trigonal CdHg2ZnS4 in P3m1, with the lattice vectors of MgHg2ZnS4; HSE06 hybrid DFT; calculated band gap 1.27 eV
trigonal Cd3HgMn2Te6 in P3m1; HSE06 hybrid DFT (remark: not the ground state; without LO-TO splitting); highest zone-center phonon 198 cm-1
tetragonal HfSiO4 in I41/amd, under biaxial strain of +2% in the (110) plane; HSE06 hybrid DFT; volume 11.0 Å³/atom [observed: unstrained HfSiO4 (I41/amd): volume 10.73 Å³/atom (diffraction)]
rhombohedral GaAlN2 in R3m; HSE06 hybrid DFT; calculated smallest direct gap 3.895 eV
SiSn in P63mc; DD-RSH-CAM; calculated smallest direct gap 0.881 eV
tetragonal Al3As2Sb in I-4m2; DFT (PBEsol); lowest optical phonon at the zone centre (negative if imaginary) 67.11 cm⁻¹
Sb3Se2 in R-3m, -2.4% biaxial strain in the (0001) plane; GAM (remark: doubtful); energy relative to the unstrained cell 5.154 meV/atom
HfMoGe4 in C2/m; LDA (VWN); calculated band gap 0.00 eV
In2S3 in R-3c, -1% biaxial strain in the (11-20) plane; HSE06 hybrid DFT; lowest optical phonon at the zone centre (negative if imaginary) 64.63 cm⁻¹
InZn5 in P4/mmm; r2SCAN meta-GGA; density 7.485 g/cm³; mean distance to the nearest neighbour 2.718 Å; lattice constant a 2.889 Å; lattice constant c 11.74 Å; mean distance from the Zn site to its 12 nearest neighbours 2.815 Å
NaC2O2 in C2/m; TASK (remark: doubtful); hole mass (harmonic mean over directions) 3.251 m_e
cubic CeAu2Cd in Fm-3m; TASK; magnetic moment 0.30 μB/atom